At the DFT-PBEsol level, hexagonal AgK₅Se₃ (No. 189) ((0001) in-plane biaxial strain of +1.5%, no out-of-plane cell relaxation) shows an average nearest-neighbour interatomic distance of 2.975 angstrom, a shortest center-to-vertex distance in the Ag coordination polyhedron of 2.602 angstrom and a maximum distance from Ag to its first-shell neighbors of 2.602 angstrom.
At the PBE+U level, hexagonal Gd₂Tl₂SbBi₃ (No. 191) shows a lattice parameter a of 13.92 angstrom and a c-axis length of 4.538 angstrom.
According to GW (G0W0 from PBE), monoclinic InSc₂YN₄ (No. 10) has a theoretical electronic band gap of 1.55 eV.
According to rev-vdW-DF2, trigonal ZrWS₃Se (No. 156) has an average volume per atom of 20.8 Å³ per atom.
According to DFT-PBEsol, monoclinic Hf₅C₅O₂ (No. 12) (in the Hf₅N₅O₂ lattice) has a density of electronic states g(E) within roughly 0.4 eV on either side of the Fermi level of 0.227 states/eV per atom.
At the DFT (r2SCAN) level, cubic mercury(II) sulfate (No. 216) shows an electron effective mass of 0.46 m_e.
According to MACE-MPA-0 (machine-learned potential), Pb2SbVO6 (Amm2) (+2% uniaxial strain along [010]) has an energy relative to the unstrained structure of 3.068 meV/atom and a σ_uniaxial (tensile > 0) of 3.579 GPa.
At the DFT-PBE level, orthorhombic Mg₆SiSnGe (No. 44) ((010) in-plane biaxial strain of +2.4%, no out-of-plane cell relaxation) shows an energy relative to the unstrained structure of 8.648 meV/atom and an average in-plane stress (σxx + σyy)/2 (tensile > 0) of 2.560 GPa.
According to r2SCAN+rVV10, tetragonal LiInO (No. 123) has a density of electronic states g(E) within roughly 0.2 eV on either side of the Fermi level of 0.123 states/eV per atom.
According to GFN1-xTB (tight binding), Ga2Al2SbPAs2 (Aem2) (-1.5% biaxial strain in the (010) plane) has an energy relative to the unstrained structure of 3.739 meV/atom and an average in-plane stress (σxx + σyy)/2 (tensile > 0) of -1.753 GPa.
According to DFT (r2SCAN), a 2D sheet of Si₃C₅ (+0.8% equibiaxial in-plane strain) (remark: doubtful) has an ionization potential of 5.02 eV.
According to rigid-ion Morse (force field), cubic titanium orthosilicate (No. 216) (initial space group I4̄) has an E − E(F4̄3m) of 0.00 meV/atom.
According to optB88-vdW, hexagonal SnMoS₄ (No. 187) has a minimum optical phonon frequency ω_min at the Γ point (imaginary modes negative) of -35.20 cm-1.
According to DFT-PBE, rhombohedral Fe₂BiLaO₆ (No. 146) has an average volume per atom of 12.6 Å³ per atom.
According to DFT (r2SCAN), cubic Al₂CoLi (No. 225) has a c44 of 115.2 GPa, a Poisson's ratio (Voigt–Reuss–Hill average) of 0.230, a polycrystalline longitudinal elastic wave velocity vl of 7.417 km s⁻¹, a shear sound speed (polycrystalline) of 4.391 km s⁻¹ and a ΘD (elastic) of 627.8 K.
At the PBE+D3 level, Ga2Al3P3As2 (Cm) shows a harmonic average of the effective mass of holes over crystal directions of 0.241 m_e.
According to DFT (r2SCAN), rhombohedral PdCa₄O₆ (No. 167) has a theoretical electronic band gap of 2.19 eV.
According to DFT-PBEsol, triclinic ordered Hf₀.₇₅Zr₀.₂₅O₂ (No. 1) (+3% [010]/[001] shear strain) has an energy relative to the unstrained structure of 3.209 meV/atom and a shear stress of 2.996 GPa.
According to PET-MAD-S 1.6 (machine-learned potential), cubic elemental sulfur (No. 221) has a Hill shear modulus of 13.33 GPa, a Young's modulus E in the Hill approximation of 37.91 GPa, a Poisson's ratio (Voigt–Reuss–Hill average) of 0.422, a polycrystalline longitudinal elastic wave velocity vl of 5.630 km s⁻¹, a shear sound speed (polycrystalline) of 2.067 km s⁻¹ and a ΘD (elastic) of 271.4 K. In the lab, S (Fddd) shows a Young's modulus of 19.5 GPa and a Debye temperature of 188 K (with the velocities taken at room temperature, from ultrasonic velocities, on a single crystal). In the lab, S (amorphous, glassy) shows a shear modulus of 2.1 GPa (273 K) and a Poisson's ratio of 0.379 (273 K).
According to DFT-PBEsol, rocksalt scandium monosulphide has an average volume per atom of 17.0 Å³ per atom. Experiment gives it a volume of 17.23 Å³/atom (diffraction).
At the r2SCANh level, schafarzikite-type NiSb₂O₄ (remark: not the ground state; doubtful: the step to a band edge, which was taken from another method's bands, may not hold here) shows a theoretical electronic band gap of 2.53 eV.
According to DFT-PBEsol, orthorhombic MoTa₂NbC₄ (No. 35) has a density of electronic states g(E) within roughly 0.2 eV on either side of the Fermi level of 0.684 states/eV per atom.
At the DFT (r2SCAN) level, monoclinic NbTi₃Hf₂N₆ (No. 12) (-2% equibiaxial strain in (001)) shows a lattice parameter a of 15.74 angstrom, a b-axis length of 3.038 angstrom, a c-axis length of 5.412 angstrom, a D_calc of 9.215 g/cm3, an average nearest-neighbour interatomic distance of 2.140 angstrom and a shortest center-to-vertex distance in the Hf coordination polyhedron of 2.140 angstrom.
According to PET-OMAD-S (machine-learned potential), hexagonal YAgO₂ (No. 194) (-1% equibiaxial strain in (112̄0)) has an energy relative to the unstrained structure of 2.634 meV/atom and an average in-plane stress (σxx + σyy)/2 (tensile > 0) of -2.578 GPa.
According to DFT-PBEsol, Cu (Fm-3m) has an average volume per atom of 11.2 Å³ per atom. Experimentally, it has a volume of 11.81 Å³/atom (diffraction).
According to revPBE, rhombohedral ordered Si₀.₇₅Ge₀.₂₅O₂ (No. 148) has a theoretical minimum direct energy gap of 2.910 eV.
According to rev-vdW-DF2, H (Cmmm) (+0.75% shear strain between [010] and [100]) has an energy relative to the unstrained structure of 0.018 meV/atom and a shear stress of 0.011 GPa.
According to DFT-PBEsol, a 2D sheet of Ti₃ZrTe₄P₂ (+4.5% equibiaxial in-plane strain) has a density of electronic states g(E) within roughly 0.2 eV on either side of the Fermi level of 0.393 states/eV per atom, an energy relative to the unstrained structure of 39.61 meV/atom and an average in-plane stress (tensile positive) of 5.820 N/m.
According to DFT-PBEsol, K2AgVSe4 (Fddd) has a maximum distance from V to its first-shell neighbors of 2.303 angstrom.
According to DFT-PBE, tetragonal TaTiVC₃ (No. 107) has an average volume per atom of 10.2 Å³ per atom.
According to SevenNet-0 (machine-learned potential), FeNi2 (I4/mmm) (+2.4% biaxial strain in the (001) plane, other dimensions held) has an energy relative to the unstrained structure of 7.817 meV/atom and an average in-plane stress (σxx + σyy)/2 (tensile > 0) of 4.477 GPa.
According to DFT-PBEsol, B2 RuTi (No. 221) (under an applied pressure of 10 GPa) has a lattice parameter a of 3.005 angstrom, a D_calc of 9.116 g/cm3, an average nearest-neighbour interatomic distance of 2.602 angstrom, a shortest center-to-vertex distance in the Ti coordination polyhedron of 2.602 angstrom, a maximum distance from Ti to its first-shell neighbors of 2.602 angstrom and a relative volume change of -3.867 %. Experimentally, RuTi (Pm-3m) at ambient pressure has a = 3.06 Å.